Computed values

## copper antimony ditelluride (R3m, #160)
DFT-r2SCAN results
electronic DOS in a window of about ±0.2 eV centered on the Fermi energy: 0.392 states/eV per atom
mean Fermi velocity ⟨vF⟩: 4.098 10⁵ m/s

## cadmoselite (cadmium(II) selenide)
DFT (LDA) results
atomic volume: 27.3 Å³/atom
experiment: volume = 28.05 Å³/atom (diffraction)

## InB₂N₃ (C2/m, #12)
SevenNet-l3i5 (machine-learned potential) results
remark: doubtful: it includes the strain energy of another functional's geometry
ΔEf: -0.43 eV per atom

## AlInCdO₄ (R3m, #160)
SevenNet-l3i5 (machine-learned potential) results
ΔEf: -1.88 eV per atom

## TiPt2Se6 (P-3m1), -1.2% uniaxial strain along [1-100]
DFT (LDA) results
electronic DOS in a window of about ±0.2 eV centered on the Fermi energy: 0.260 states/eV per atom

## Chevrel-phase LiMo6Se8 (R-3)
PET-OMAD-S (machine-learned potential) results
atomic volume: 19.6 Å³/atom

## SnZrSrBaO₆ (Pmmm, #47)
SevenNet-0 (machine-learned potential) results
minimum optical phonon frequency ω_min at the Γ point (imaginary modes negative): -76.84 cm^-1

## SnCoAg₂ (Fm3̄m, #225)
DFT-r2SCAN results
ΔEf: 0.44 eV per atom

## platinum digermanide (I4/mmm, #139)
DFT-r2SCAN results
atomic volume: 17.1 Å³/atom
experiment: PtGe2 (Pnnm): volume = 17.39 Å³/atom (diffraction)

## Sn₃TiS₃Se₅ (P3m1, #156), (0001) plane strained biaxially by -0.5%
PBE+D3(BJ) results
remark: doubtful: the gap is so narrow that the bands may be inverted
conduction-band effective mass: 0.77 m₀

## PbAl2HfO6 (P4/mmm), at 4 GPa
RPBE results
atomic volume: 10.4 Å³/atom

## RuNiAl2 (P4/mmm), +2% biaxial strain in the (001) plane
DFT-PBE results
calculated energy gap: 0.00 eV

## rock-salt strontium monoxide, under an applied pressure of 5 GPa
DFT-PBEsol results
calculated energy gap: 3.18 eV
experiment: SrO (Fm-3m) at ambient pressure: band gap = 5.8 eV

## GaBN₂ (P3m1, #156)
GW (G0W0@PBE) results
calculated minimum vertical band gap: 4.779 eV

## ZnNa₂Br₄ (Pnma, #62), ε_biax = +1.6% in the (001) plane, all other strains zero
PET-OMat-S (machine-learned potential) results
strain energy per atom: 1.318 meV per atom
mean in-plane stress σ∥ (positive = tensile): 0.400 GPa

## Mn3P2O10 (P21/c)
PBE+U results
ΔEf: -2.27 eV per atom

## FeMnC₂O₆ (R3̄, #148), (0001) plane strained biaxially by +1.5%
DFT-PBE results
maximum site-projected spin moment: 4.220 Bohr magnetons
strain energy per atom: 2.899 meV per atom
mean in-plane stress σ∥ (positive = tensile): 3.179 GPa

## Rh₂Al (I4/mmm, #139)
AM05 results
electronic DOS in a window of about ±0.2 eV centered on the Fermi energy: 1.177 states/eV per atom
mean Fermi velocity ⟨vF⟩: 2.936 10⁵ m/s

## Ni₅PtCo₂ (P4/mmm, #123)
PET-OMat-S (machine-learned potential) results
atomic volume: 11.5 Å³/atom

## ScB5N6 (P-6m2), on the lattice of AlB5N6
DFT (LDA) results
remark: doubtful
electronic DOS in a window of about ±0.4 eV centered on the Fermi energy: 0.085 states/eV per atom

## boron nitride, free-standing 2D crystal, ε_biax = -1% in plane
DFT-r2SCAN results
minimum optical phonon frequency ω_min at the Γ point (imaginary modes negative): 824.8 cm^-1

## HgCdSTe (Pmm2, #25), (001) plane strained biaxially by -1%
DFT-PBEsol results
calculated energy gap: 0.00 eV

## AgMgCaN (F4̄3m, #216)
DFT-PBEsol results
remark: without LO-TO splitting
ω_max(Γ): 232 cm^-1

## BiP₆ (C2/m, #12)
WC results
ΔEf: 0.14 eV per atom

## cubic ZrO2 (Fm-3m)
DFT-PBEsol results
atomic volume: 10.8 Å³/atom
experiment: volume = 10.99 Å³/atom (diffraction)

## Bi₂Au₂PNCl₂ (R3m, #160), under an applied pressure of 1.5 GPa
rVV10 results
electronic DOS in a window of about ±0.2 eV centered on the Fermi energy: 0.317 states/eV per atom

## VTiO4 (Cmmm), on the lattice of GeTiO4
DFT-HSE06 results
maximum site-projected spin moment: 0.791 Bohr magnetons

## SnCuAg₂ (Pmn2₁, #31), under an applied pressure of 4 GPa
DFT-PBEsol results
electronic DOS in a window of about ±0.2 eV centered on the Fermi energy: 0.245 states/eV per atom

## ordered Sn₀.₁₂₅Ge₀.₈₇₅ (Cm, #8)
DFT-PBE results
calculated energy gap: 0.00 eV
experiment: Sn0.125Ge0.875 (alloy, Fd-3m): band gap = 0.49 eV (film, 4 K, photoluminescence peak)

## TiZrBa₂O₆ (P4/mmm, #123)
DFT-PBEsol results
calculated energy gap: 1.83 eV
experiment: TiZrBa2O6 (alloy, Pm-3m): band gap = 3.3 eV (diffuse reflectance)

## GeSi₅ (P3m1, #156)
Tersoff (force field) results
atomic volume: 20.4 Å³/atom

## TiZrSr₂O₆ (Fm3̄m, #225), uniaxial [001] strain of -2%
DFT-PBE results
atomic volume: 13.1 Å³/atom